Computed values

Crystal  Space group  System  Method  Remark  Result  experiment
Ni<sub>3</sub>(BO<sub>3</sub>)<sub>2</sub>  Pnnm, No. 58  geometry: r2SCAN+U  r2SCAN+U with independent particles and G0W0's gap, at long wavelengths  -  refractive index 1.87; refractive index anisotropy (Δn) 0.0339  -
cubic Laves phase ZrFe<sub>2</sub>  -  -  rev-vdW-DF2  -  shear modulus (isotropic average) 68.2 GPa; E (polycrystalline average) 180 GPa; ν<sub>iso</sub> 0.316; single-crystal elastic constant C11 233 GPa; single-crystal elastic constant C12 128 GPa; single-crystal elastic constant C13 128 GPa  shear modulus 75.6 GPa (C15 Laves, polycrystal, corrected for porosity, ultrasonic pulse-echo), Young's modulus 186 GPa (polycrystal, sound velocities), Poisson's ratio 0.26 (polycrystal, derived from the sound-velocity E and G of Okada et al.)
α-NiS  P6<sub>3</sub>/mmc, No. 194  -  r2SCAN+D3  D3 may have made this false  V/N 13.8 Å³ per atom  volume 13.71 Å³/atom (300 K, diffraction)
NbFeSb  F-43m, No. 216  -  DFT (r2SCAN)  -  cohesive energy 4.78 eV/atom  -
marcasite-type RuSb<sub>2</sub>  -  -  LAK  -  E<sub>form</sub> -0.25 eV/atom  formation enthalpy -50.39 kJ/mol (powder, high-temperature direct synthesis calorimetry)
spinel ZnCr<sub>2</sub>O<sub>4</sub>  -  geometry: r2SCAN+U  r2SCAN+U with independent particles and r2SCAN+U's gap, at long wavelengths  -  refractive index 2.21; refractive index anisotropy (Δn) 0.00693  -
spinel MnFe2O4  Fd-3m  on the r2SCAN+U structure  r2SCAN+U with independent particles and HSE06's gap, where absorption reaches 1 per μm  -  computed optical band gap 2.20 eV  MnFe2O4 (Fd-3m): band gap 1.5 eV (nanostructure, 6 nm, diffuse reflectance)
Fe<sub>2</sub>As  P4/nmm, No. 129  -  optB86b-vdW  -  bulk modulus B<sub>0</sub> 156 GPa  bulk modulus 168.6 GPa (high-pressure synchrotron X-ray diffraction)
BaIn<sub>2</sub>O<sub>4</sub>  P2<sub>1</sub>/c, No. 14  -  DFT (PBE)  -  computed energy band gap 1.28 eV  band gap 2.8 eV (monoclinic, powder, diffuse reflectance)
corundum-type Mg<sub>4</sub>Ta<sub>2</sub>O<sub>9</sub>  -  -  r2SCAN+rVV10  -  V/N 10.7 Å³ per atom  volume 10.82 Å³/atom (diffraction)
AgGaTe<sub>2</sub>  I-42d, No. 122  at the r2SCAN+rVV10 geometry  G₀W₀@r2SCAN  -  computed energy band gap 1.41 eV  band gap 1.32 eV (chalcopyrite, direct)
beta-FeSO<sub>4</sub>  -  -  r2SCANh  -  computed minimum vertical gap between the valence and conduction bands 2.83 eV  -
rock-salt TaC  Fm-3m  -  revPBE  -  single-crystal elastic constant C33 704 GPa; single-crystal elastic constant C44 175 GPa; single-crystal elastic constant C66 175 GPa  C44 190 GPa (B1, single crystal, neutron data)
Re<sub>2</sub>O<sub>7</sub>  P2<sub>1</sub>2<sub>1</sub>2<sub>1</sub>, No. 19  -  vdW-DF2  -  computed energy band gap 2.65 eV  -
dwornikite (NiSO<sub>4</sub>·H<sub>2</sub>O)  -  -  revTPSS  -  single-crystal elastic constant C33 88.8 GPa; single-crystal elastic constant C44 33.8 GPa; single-crystal elastic constant C66 31.1 GPa  -
BaCuB2O5  C2  -  r2SCAN+U  -  net magnetization 0.11 μB per atom  -